DFT results

| crystal | space group | case | method | remark | result | experimental value |
|---|---|---|---|---|---|---|
| rhombohedral HfZrC2 | R-3m | - | PBEsol | - | atomic volume 12.5 Å3/atom | - |
| rhombohedral RbLiTa2O6 | R32 | - | MACE-MPA-0 (machine-learned potential) | - | minimum optical phonon frequency ω_min at the Γ point (imaginary modes negative) -202.8 cm-1 | - |
| rhombohedral Cd2PCl | R-3m | - | PBE | - | electronic density of states near the Fermi level (within about 0.2 eV) 0.177 states/eV per atom; mean Fermi speed 4.876 10⁵ m/s | - |
| YAgOTe | P3m1 | - | MACE-MPA-0 (machine-learned potential) | doubtful: it relaxed to a cell whose proportions differ from the given one's by over 8% | atomic volume 23.5 Å3/atom | - |
| monoclinic Mg5SnO6 | Cm | - | LDA | - | theoretical minimum direct band gap 2.120 eV | - |
| tetragonal PbCdTe2 | I4/mcm | at 1.5 GPa | PBE | - | atomic volume 29.5 Å3/atom | - |
| vacancy-ordered double perovskite Cs2PtI6 | - | -2.4% biaxial strain in the (001) plane | SevenNet-l3i5+D3(BJ) (machine-learned potential) | - | atomic volume 39.9 Å3/atom | unstrained Cs2PtI6 (Fm-3m): volume = 40.73 Å³/atom (diffraction) |
| trigonal GaAlAs2 | P3m1 | - | HSE06@PBE | - | theoretical bandgap 1.59 eV | - |
| orthorhombic GaAl6PAs6 | Imm2 | +4.5% shear strain between [010] and [100] | LAK | - | harmonic average of the effective mass of holes over crystal directions 0.304 m_e | - |
| ReTeMoO9 | Amm2 | - | AM05 | doubtful: it includes the strain energy of another functional's geometry | heat of formation -1.33 eV per atom | - |
| hexagonal SiGe | P6_3/mmc | - | r2SCAN | doubtful: it includes the strain energy of another functional's geometry | E − E(Cc) 449.1 meV/atom | - |
| cubic YTi3N4 | Pm-3m | - | PBE | - | electronic density of states near the Fermi level (within about 0.2 eV) 0.435 states/eV per atom; shear modulus (VRH average) 158.5 GPa; aggregate Young's modulus Y (VRH) 386.7 GPa; c11 482.2 GPa; c12 103.7 GPa; c44 140.8 GPa | - |